Calculated properties

crystal  space group  case  experimental value  functional  remark  result
BiAsO4  I41/a  -1% biaxial strain in the (001) plane  unstrained BiAsO4 (I41/a): volume = 12.58 Å³/atom (diffraction)  PBE  -  volume 13.0 Å³/atom
cubic NaBaCeAsO₆  #216  -  -  PBEsol  -  static k value 37.0
Ge2BiSbTe5  P1  P1 order with 44% unlike pairs  -  PBEsol  -  volume 30.8 Å³/atom
tetragonal NaCuI₂  #123  -  -  PBE  -  lowest Γ-point phonon frequency excluding acoustic modes (imaginary reported as negative) -77.72 cm⁻¹
Ag7In3  P3m1  -2.25% biaxial strain in the (0001) plane, other dimensions held  -  LDA  -  DOS near E_F (about ±0.2 eV) 0.304 states/eV per atom; avg. in-plane stress (+ = tension) -6.655 GPa
trigonal Cd₂BeSeTe₂  #156  -  -  PET-OMat-S+D3(BJ) (machine-learned potential)  -  compression modulus 48 GPa
trigonal TiVCrN₃  #156  lattice fixed to that of TiVMoN₃  -  PBE  -  DOS near E_F (about ±0.2 eV) 0.521 states/eV per atom; spin polarisation in the vicinity of the Fermi level -0.49 %; maximum spin magnetic moment on a single atom 2.523 Bohr magnetons
MoSSe  -  sheet, in-plane ε_xx = ε_yy = +2%  -  HSE06@PBE  -  computed band gap 1.69 eV
tetragonal BaAl₂ZrSe₆  #121  -  -  PBE  -  D_calc 5.256 g/cc; ⟨d_NN⟩ 2.655 Å; unit cell dimension a 6.792 Å; lattice constant c 10.36 Å; d_avg (Se site to first-shell neighbours) 2.605 Å
cubic KRhIn  #216  -  -  SevenNet-0 (machine-learned potential)  without LO-TO splitting  highest phonon wavenumber at q = 0 (without LO–TO splitting) 160 cm⁻¹
monoclinic Ti₃SeS₂  #8  +0.8% [100] uniaxial strain  -  CHGNet 0.3.0 (machine-learned potential)  -  volume 15.8 Å³/atom
NiPt  R-3m  -1.2% uniaxial strain along [0001]  -  MACE-MPA-0 (machine-learned potential)  -  strain-induced change in total energy 1.657 meV per atom; axial stress under uniaxial loading (tensile positive) -3.293 GPa